First-principles data

ferroelectric LiTaO3 [R3c] by r²SCAN → volume 10.5 Å³ per atom; vs experiment: volume = 10.57 Å³/atom (293 K, diffraction)